Crystal; Symmetry; Method; Mean atomic volume [Å³ per atom]; lab value
Ag₂Cu(SeO₃)₂; C2/m; r2SCAN+rVV10; 14.7; -
CuMn₃Fe₈O₁₆; R3m; r2SCAN+U; 11.0; -
CsCl₂; I4/mmm; r2SCAN+rVV10; 37.1; -
Mg2FeGe2; C2/m; DFT (r2SCAN); 17.5; -
Li₄RuSiO₆; C2; DFT (r2SCAN); 8.4; -
Ba₂Cu(OH)₆; P2₁/c; r2SCAN+U; 10.8; volume = 10.85 Å³/atom (298 K, diffraction)
IrAuB; Fddd; DFT (r2SCAN); 13.3; -
SrCu₃S₃; P6₃/m; DFT (r2SCAN); 21.1; -
CaCu₂GaS₄; I4̄2m; DFT (r2SCAN); 18.8; -
C₁₂H₁₄Cl₆N₂Pu; P1̄; r2SCAN+rVV10; 12.9; -
ordered GeTe₀.₅Se₀.₂₅S₀.₂₅; Fmm2; r2SCAN+rVV10; 24.7; -
Fe2Co; P-3m1; DFT (r2SCAN); 11.5; -
CaZn11Ga; C2/m; DFT (r2SCAN); 15.5; -
Tl₂UO₂(PO₄)₂; P1̄; DFT (r2SCAN); 14.8; -
Mo2FeNi3; P63/mmc; DFT (r2SCAN); 12.3; -
RbNaSO₄; P2₁/m; DFT (r2SCAN); 15.0; -
Au₂CuIn; I4̄m2; DFT (r2SCAN); 16.9; -
CaCoCmO4; I4mm; r2SCAN+U; 11.8; -
Bi₃SnS₆; P2₁/m; r2SCAN+rVV10; 25.7; -
V₂Mo₃Ru; I4₁/amd; DFT (r2SCAN); 14.5; -
V₄MnFe; C2/m; DFT (r2SCAN); 12.8; -
Rb₄Na₂BiSb; P6̄m2; r2SCAN+rVV10; 41.5; -
C14H13IN2O5; Cc; r2SCAN+rVV10; 10.1; -
NaSr₂SbBr₈; P2/m; r2SCAN+rVV10; 34.4; -
Zr₆AuBi₂; P6̄2m; DFT (r2SCAN); 23.1; -
Sc₆Ga₅Sb; Cmmm; DFT (r2SCAN); 19.4; -
V₂NiAl; P4/mmm; DFT (r2SCAN); 12.9; -
ordered LaIn₀.₅Al₂.₅; Amm2; DFT (r2SCAN); 23.2; -
SrIrGe₂Si; I4mm; DFT (r2SCAN); 19.6; -
Heusler Ni2MnSn; Fm-3m; DFT (r2SCAN); 13.6; volume = 13.85 Å³/atom (diffraction)
NbCo₂B₂; I4/mmm; DFT (r2SCAN); 9.6; -
Sc₂AuSn; P2₁/m; DFT (r2SCAN); 22.1; -